[r2SCAN meta-GGA] monoclinic Pb1 Se1 Te1 Zn1 in Cc (remark: doubtful: this method may have relaxed the cell to another structure than the given one): CBM effective mass = 0.31 m0
[HSE06 hybrid DFT] tetragonal Au3 Ga4 Pd1 Y2 in P-4m2: DOS near EF (about ±0.2 eV) = 0.392 states/eV per atom
[PET-MAD-S 1.6 (machine-learned potential)] BaAg4Sb2 in R-3m: formation energy from the elements = -0.4 eV/atom
[PET-OMat-S (machine-learned potential)] tetragonal ordered HgBeS1.5Te0.5 in P4mm: formation energy from the elements = -0.2 eV/atom
[DFT (PBEsol)] tetragonal Au1 Ni2 Zn1 in P4/mmm, at 5 GPa: dilatation ΔV/V = -2.497 %
[vdW-DF-cx] CH3Cl3Sn in Pnma, at 3 GPa: computed smallest valence-to-conduction band gap at the same k-point = 3.701 eV
[evGW0@r2SCAN] rhombohedral Bi2 Se2 Te1 in R3m, +2% (0001) biaxial strain: computed bandgap energy = 0.6 eV; vs expt.: unstrained Bi2 Se2 Te1 (alloy, R-3m): band gap 0.25 eV (ARPES at 10-80 K)
[rVV10] hexagonal Cu2 In3 Ti3 in P-62m: computed bandgap energy = 0.0 eV
[DFT-LDA] ZrPd2Cu in I4/mmm: DOS near EF (about ±0.2 eV) = 0.394 states/eV per atom, average vF = 5.142 10⁵ m/s
[GFN1-xTB (tight binding)] NbPt8 in I4/mmm (remark: without LO-TO splitting): ω_max(Γ) = 140 cm^-1
[DFT-LDA] tetragonal Au1 H6 In1 Rb2 in I4/mmm (remark: doubtful: it includes the strain energy of another functional's geometry): formation energy from the elements = -0.2 eV/atom
[TPSSh] tetragonal Ca4 Cl1 S2 Sb1 in I4/mmm, fixed Ca4AsS2Cl cell: computed smallest valence-to-conduction band gap at the same k-point = 1.659 eV
[MS2] rhombohedral ordered Ge0.125Si0.875 in R-3m, +2.4% (0001) biaxial strain: DOS near EF (about ±0.2 eV) = 0.444 states/eV per atom
[PBEsol+DMFT] orthorhombic Fe11 Si1 in Cmmm, at 9 GPa: highest long-lived on-site d-electron moment in the paramagnetic (PM) phase = 2.095 μB, instantaneous d-shell moment (maximum over sites) = 2.471 μB
[DFT (PBEsol)] tetragonal Au1 Cu1 F2 Pb2 S2 in P-4m2: volume per atom = 17 Å³ per atom
[MACE-MPA-0 (machine-learned potential)] tetragonal Ag1 Li1 O4 S1 in I-4: formation energy from the elements = -1.5 eV/atom
[r2SCAN+D3(BJ)] monoclinic As1 S1 in C2/c, at 3 GPa: computed smallest valence-to-conduction band gap at the same k-point = 1.668 eV
[HSE06 hybrid DFT] rhombohedral O3 Pb1 Sr1 in R-3c: formation energy from the elements = -1.7 eV/atom; vs expt.: O3 Pb1 Sr1 (Pnma): formation enthalpy -949.4 kJ/mol (powder, 298.15 K, isoperibol solution calorimetry in 6M HCl)
[r2SCAN meta-GGA] tetragonal N2 O5 Ti4 in I4cm (remark: without LO-TO splitting): ω_max(Γ) = 782 cm^-1
[rSCAN] tetragonal Ba1 Bi2 O5 Pd1 in P4/mbm: median of the energy distribution of optical transitions = 4.923 eV
[HSE06+D3] monoclinic C4 S6 in P2_1/c, -1% (010) biaxial strain: lattice constant a = 5.911 Å, lattice constant b = 6.790 Å, c-axis lattice parameter = 10.65 Å, ρ = 1.955 g/cm³, average nearest-neighbor distance = 1.615 Å, shortest S–X distance (X in the first shell) = 1.640 Å; vs expt.: C4 S6 (P21/c): a = 5.805 Å (293 K, X-ray diffraction, on the paper's own axes)
[r2SCAN meta-GGA] cubic Ir1 Nb1 O6 Sr2 in Fm-3m: GH = 80.09 GPa, Hill Young's modulus EH = 211.3 GPa, elastic stiffness constant C11 = 378.4 GPa, elastic stiffness constant C12 = 103.1 GPa, elastic stiffness constant C44 = 54.85 GPa
[PET-MAD-S 1.6 (machine-learned potential)] tetragonal Ag1 Al4 Co3 in P4/mmm: volume per atom = 13 Å³ per atom
[DFT (PBEsol)] tetragonal Al4 Co1 Fe1 Ir4 Ni2 Zr4 in I-42m, +3% (001) biaxial strain: net spin moment = 0.1 μB per atom
[optPBE-vdW] orthorhombic Co1 Ni1 Ru2 Si4 Sr4 in Aem2 (remark: doubtful: it includes the strain energy of another functional's geometry): energy relative to the I-42m ordering = 6.936 meV/atom
[PBE+U] triclinic Bi1 Cr1 O5 Sb1 in P-1: maximum spin magnetic moment on a single atom = 2.920 μB
[DFT-LDA] rhombohedral Cu5 Ni1 Sn2 in R3m: DOS near EF (about ±0.2 eV) = 0.309 states/eV per atom
[HSE06 hybrid DFT] rhombohedral Al2 As7 B3 Ga2 in R3m, -1.5% (0001) biaxial strain: (0001) out-of-plane strain = 0.576 %
[HSE06 hybrid DFT] tetragonal Be1 C1 N2 in I-42d, -0.75% (001) biaxial strain: (001) out-of-plane strain = 0.379 %
[PET-OMat-S (machine-learned potential)] tetragonal Co1 Ni4 Ru3 in P4/mmm: volume per atom = 12 Å³ per atom
[rVV10] triclinic C11H12FIN4O3 in P1: CBM effective mass = 1.94 m0
[B3LYP] tetragonal Ge1 Rb2 Se4 Zn1 in P4/nbm: computed smallest valence-to-conduction band gap at the same k-point = 2.794 eV